Computed values

Within PET-MAD-S 1.6 (machine-learned potential), cubic Sr2AuP (space group Fm-3m) is found to have a cell volume per atom of 26.4 Å³ per atom. Within HSE06 hybrid DFT, tetragonal Li3ReO4 (space group I-42m) is found to have a cell volume per atom of 10.9 Å³ per atom. Within MACE-MPA-0 (machine-learned potential), cubic ZrAgZn2 (space group F-43m) is found to have a cell volume per atom of 17.3 Å³ per atom. Within r2SCAN meta-GGA, monoclinic Ga3AlN3As (space group Cm) is found to have a cell volume per atom of 13.5 Å³ per atom. tetragonal MoPd8 (space group I4/mmm) was studied in DFT (PBEsol), where its cell volume per atom equals 14.5 Å³ per atom. Within rigid-ion Morse (force field), tetragonal SrCaO2 (space group I41/amd) (+3% uniaxial strain along [110]) is found to have a cell volume per atom of 15.5 Å³ per atom. tetragonal Cd4HgTe5 (space group I-4) was studied in r2SCAN meta-GGA, where its cell volume per atom equals 35.3 Å³ per atom. BaSrCa2As2O (space group I4mm) was studied in r2SCAN meta-GGA, where its cell volume per atom equals 25.8 Å³ per atom. Within HSE06 hybrid DFT, TiMo4Al3 (space group I4/mmm) is found to have a cell volume per atom of 15.2 Å³ per atom. Within DFT-LDA, orthorhombic molybdenum triselenide (space group Imma) is found to have a cell volume per atom of 21.8 Å³ per atom. Within vdW-DF2, tetragonal AuInGa2 (space group P4/mmm) (remark: doubtful: it relaxed to a cell whose proportions differ from the given one's by over 8%) is found to have a cell volume per atom of 25.9 Å³ per atom. Within r2SCAN+SOC, tetragonal Ir2ZnGa (space group I4/mmm) is found to have a cell volume per atom of 13.6 Å³ per atom. Within N12, monoclinic Fe5Si (space group C2/m) is found to have a cell volume per atom of 10.8 Å³ per atom. Within MACE-MPA-0 (machine-learned potential), orthorhombic SrCaHf2O6 (space group Imm2) is found to have a cell volume per atom of 13.5 Å³ per atom. Within r2SCAN+rVV10, Be2SnSiAs4 (space group I-4) (-0.8% biaxial strain in the (110) plane) is found to have a cell volume per atom of 20.1 Å³ per atom. trigonal CaSn2 (space group P-3m1) was studied in PET-OMat-S (machine-learned potential), where its cell volume per atom equals 30.9 Å³ per atom. Ba2IrAuN (space group P4/mmm) was studied in r2SCAN+rVV10, where its cell volume per atom equals 24.6 Å³ per atom. Within optB88-vdW, orthorhombic Ca2AlSi (space group Amm2) is found to have a cell volume per atom of 25.6 Å³ per atom. orthorhombic RaBe2AsP (space group Cmcm) was studied in HSE06 hybrid DFT, where its cell volume per atom equals 19.6 Å³ per atom. orthorhombic RbAgZnSe2 (space group Cmme) was studied in DFT (PBEsol), where its cell volume per atom equals 26.9 Å³ per atom. Within DFT-LDA, orthorhombic OsNO2F6 (space group Cmmm) (at 6 GPa) is found to have a cell volume per atom of 10.4 Å³ per atom. Within rVV10, monoclinic PtSnSeS2 (space group C2/m) (-2.25% biaxial strain in the (010) plane) is found to have a cell volume per atom of 24.4 Å³ per atom. Within OFR2, tetragonal YCo2P2 (space group I4/mmm) is found to have a cell volume per atom of 13.5 Å³ per atom. Experimentally, unstrained CdSe (P63mc) has a volume of 28.05 Å³/atom (diffraction). rhombohedral cadmium selenide (space group R3m) (-1% uniaxial strain along [1-100]) was studied in DFT (PBEsol), where its cell volume per atom equals 28.1 Å³ per atom. Experiment gives KAuTe (P63/mmc) a volume of 30.36 Å³/atom (diffraction). Within HSEsol, KAuTe (space group F-43m) is found to have a cell volume per atom of 28.3 Å³ per atom. Tl2PtBr4Cl2 (space group I4/mmm) was studied in r2SCAN meta-GGA, where its cell volume per atom equals 29.3 Å³ per atom. orthorhombic MgCd2Hg2Se5 (space group Imm2) was studied in DFT (PBEsol), where its cell volume per atom equals 28.0 Å³ per atom. Within PET-OMat-S (machine-learned potential), cubic NiZrF6 (space group Fm-3m) (-0.75% biaxial strain in the (001) plane) is found to have a cell volume per atom of 16.3 Å³ per atom. trigonal V2SiMoC4 (space group P3m1) was studied in PET-MAD-S 1.6 (machine-learned potential), where its cell volume per atom equals 11.4 Å³ per atom. tetragonal BaInAlTe4 (space group P4/nbm) was studied in MACE-MPA-0 (machine-learned potential), where its cell volume per atom equals 39.4 Å³ per atom. Within DFT (PBEsol), SrCa2As2P (space group Amm2) is found to have a cell volume per atom of 26.2 Å³ per atom. When BaGe2 (I41/amd) is measured, the volume is 27.93 Å³/atom (diffraction). BaGe2 (space group P-3m1) was studied in rev-vdW-DF2, where its cell volume per atom equals 27.8 Å³ per atom.